Simulation summary

compound & symmetry & case & experiment & functional & calculated band gap [eV] \\
\hline
rock-salt sodium chloride & - & - & band gap = 8.6 eV (NaCl structure) & GW (G0W0 from LDA) & 7.90 \\
LiPSe₂ & Cc, no. 9 & (100)-plane biaxial strain: +1.6% & - & DFT-PBEsol & 0.61 \\
lutetium chloride & P6₃/m, no. 176 & - & - & HSE03 & 4.93 \\
AlBN₂ & Pmc2₁, no. 26 & +1% axial strain in the [100] direction & - & DFT (r2SCAN) & 4.89 \\
NaLaHf₂O₆ & I-42m, no. 121 & +2% axial strain in the [001] direction & - & DFT-PBEsol & 4.04 \\
MoV₃O₈ & C2/m, no. 12 & - & - & hybrid DFT (HSE06) & 0.00 \\
hexagonal indium nitride & - & +3.6% shear deformation between [0001] and [1-100] & unstrained InN (P63mc): band gap = 0.7 eV (photoluminescence) & TASK & 0.43 \\
Li2AgSbBr6 & Fm-3m & - & - & HSE06@PBE & 1.51 \\